Benchmark for CaAl2Si3O10·3H2O (Cc)

Formation energy. Calculations give -2.431 eV/atom with r2SCAN. Experiment gives -6049 kJ/mol for CaAl2Si3O10(H2O)3, or -2.5077 eV/atom (formation enthalpy, scolecite, 298.15 K) and -6063.1 kJ/mol for CaAl2Si3O10(H2O)3, or -2.5136 eV/atom (formation enthalpy, scolecite, 298 K).

Volume. Calculations give 11.4 Å³/atom with r2SCAN. Measurements give 11.46 Å³/atom (293 K, diffraction) and 11.43 Å³/atom (293 K, diffraction).

Density. Calculations give 2.29 g/cm³ with r2SCAN. Experiment gives 2.274 g/cm³ (scolecite, calculated from X-ray cell), 2.24 g/cm³ (scolectite), 2.2 g/cm³ (scolecite, printed as specific gravity) and 2.3 g/cm³ (scolecite, approximate, natural mineral).